At the DFT-LDA level, In2LaPd [Cmcm] shows a bulk modulus of 90 GPa. According to r2SCAN meta-GGA, the (10-10) surface plane of Co3InSn2 [P6/mmm] (remark: on (10−10), next to Co and In) has an energy of H2O's fragments side by side in r2SCAN of -0.84 eV. According to DFT-LDA, the (631) surface plane of Cr4Mo5 [I4/mmm] (non-spin-polarized) has a surface energy of 3.35 J/m2. At the r²SCAN+rVV10 level, the (10-13) surface plane of As2Er3Te [P-3m1] shows a work function of 3.49 eV. According to r²SCAN+rVV10, Bi4Pt3Te2 [P31m] has a density of 11.77 g/cm³, an energy above competing phases of 27 meV/atom, a cohesive energy of 4.04 eV/atom and a states at Fermi level of 0.38 per eV per atom. According to r2SCAN meta-GGA, wadeite-type K2O9Si3Ti has a volume of 13.2 Å³/atom. As measured, it has a volume of 13.14 Å³/atom (diffraction). According to r2SCAN meta-GGA, Ta2CuGa3 [P63/mmc] has a bulk modulus of 182 GPa. At the r²SCAN+rVV10 level, the (210) surface plane of CO [Pnma] shows an ionization potential of 9.09 eV. According to DFT (PBEsol), the (110) surface plane of B32 LiZn has a surface energy of 0.97 J/m2. According to HSE06 hybrid DFT, AgBiW2O8 [C2/m] (remark: without LO-TO splitting) has a highest zone-center phonon of 941 cm-1. At the r2SCAN meta-GGA level, the (100) surface plane of N4Nb3Sc [Pm-3m] shows a surface energy of 1.37 J/m2. According to r²SCAN+rVV10, Cd(C4H3O2N2)Cl·H2O [P21/c] has a volume of 11.0 Å³/atom. In the lab, it shows a volume of 11.52 Å³/atom (293 K, diffraction).